Simulation summary

rev-vdW-DF2 gives hcp indium a density of states within about 0.4 eV of the Fermi level of 0.468 states/eV per atom.
r²SCAN predicts that Sr3LaFe4C4 (I4mm) has a density of states within about 0.4 eV of the Fermi level of 0.716 states/eV per atom, a shear modulus (Hill average) of 30.78 GPa, a Young's modulus (Hill average) of 80.04 GPa, an elastic constant C11 of 208.9 GPa, an elastic constant C12 of 21.52 GPa and an elastic constant C13 of 23.68 GPa.
In experiments on Fe3Ge (Pm-3m), the ordered moment is 2.2 μB (for Fe, magnetization and Mossbauer spectroscopy). PBEsol+SOC predicts that L12 Fe3Ge has a density of states within about 0.4 eV of the Fermi level of 0.932 states/eV per atom, a largest spin moment on one atom of 2.107 μB and a largest orbital moment on one atom, in size of 0.059 μB.
SCAN+rVV10 gives hcp gold a density of states within about 0.4 eV of the Fermi level of 0.281 states/eV per atom.
OFR2 predicts that orthorhombic CaCdCu4O6 (Pmm2) has a density of states within about 0.4 eV of the Fermi level of 0.287 states/eV per atom.
r2SCAN-L gives tetragonal WPt2Ni (P4/mmm) a density of states within about 0.4 eV of the Fermi level of 1.087 states/eV per atom, a spin polarisation near the Fermi level of 22.85 % and a largest spin moment on one atom of 0.965 μB.
MGGAC gives monoclinic ScBN2 (P2/m) a density of states within about 0.4 eV of the Fermi level of 0.109 states/eV per atom.
r²SCAN predicts that rhombohedral GaIn6N2As5 (R3m) has a density of states within about 0.4 eV of the Fermi level of 0.086 states/eV per atom.
r²SCAN gives monoclinic Ba2Cu (C2/m) a density of states within about 0.4 eV of the Fermi level of 0.922 states/eV per atom.
PBEsol+D3 gives monoclinic Cu3In2GaTe6 (Cm) a density of states within about 0.4 eV of the Fermi level of 0.181 states/eV per atom.
PBEsol gives orthorhombic CaYbCo4Ge4 (Cmmm) (remark: doubtful: it relaxed to a cell whose proportions differ from the given one's by over 8%) a density of states within about 0.4 eV of the Fermi level of 1.539 states/eV per atom, a shear modulus (Hill average) of 70.15 GPa, a Young's modulus (Hill average) of 175.7 GPa, a highest zone-centre vibration of the computed cell of 310.0 cm⁻¹, an energy of mixing from YbCo2Ge2 and CaCo2Ge2 in the I4/mmm structure of 1.534 meV/atom and a Poisson's ratio (Hill average) of 0.252.
GFN1-xTB (tight binding) gives monoclinic ZrTiMo2S8 (Cm) (remark: doubtful: it relaxed to a cell whose proportions differ from the given one's by over 8%) a density of states within about 0.4 eV of the Fermi level of 0.706 states/eV per atom, a shear modulus (Hill average) of 17.14 GPa, a Young's modulus (Hill average) of 46.04 GPa, a highest zone-centre vibration of the computed cell of 355.8 cm⁻¹, an energy of mixing from TiMoS4 and ZrMoS4 in the Pm structure of -5.472 meV/atom and a Poisson's ratio (Hill average) of 0.343.